First-principles data

At the r²SCAN+SOC level, La2Zn2AlGa [Cm] shows a V/N of 22.7 Å^3/atom. According to PET-OMat-S (machine-learned potential), silver mercury gallium sulfide (AgHg2GaS4) [#121] (-1% biaxial strain parallel to (001)) has a V/N of 24.3 Å^3/atom. At the r²SCAN+D3(BJ) level, zirconium tin platinum sulfide (Zr2Sn2PtS10) [#164] shows a V/N of 21.9 Å^3/atom. At the DFT-PBEsol level, strontium calcium ruthenium selenide (Sr2CaRuSe6) [#87] shows a V/N of 25.2 Å^3/atom. At the DFT-PBEsol level, ordered CsSnCl2.5I0.5 [#38] shows a V/N of 35.8 Å^3/atom. At the DFT (r2SCAN) level, strontium tin phosphide (SrSnP) [#129] shows a V/N of 28.7 Å^3/atom. At the HISS+SOC level, AsBaGeRh2 [#107] shows a V/N of 21.2 Å^3/atom. At the MACE-MPA-0 (machine-learned potential) level, GeMoO4 [#109] shows a V/N of 11.1 Å^3/atom. According to DFT (r2SCAN), SSe4Sr6Te [#12] has a V/N of 31.4 Å^3/atom. At the MS-PBEl level, discandium carbide (Sc2C) [#164] (+0.5% biaxial strain parallel to (0001)) shows a V/N of 18.7 Å^3/atom. According to PET-OMat-S (machine-learned potential), barium titanium trisulfide (BaTiS3) [#167] has a V/N of 22.7 Å^3/atom. In experiments on BaTiS3 (P63/mmc), the volume is 22.92 Å³/atom (diffraction). At the SevenNet-l3i5 (machine-learned potential) level, ordered Ti0.8Zr0.2 [#87] (remark: doubtful: it relaxed to a cell whose proportions differ from the given one's by over 8%) shows a V/N of 18.6 Å^3/atom.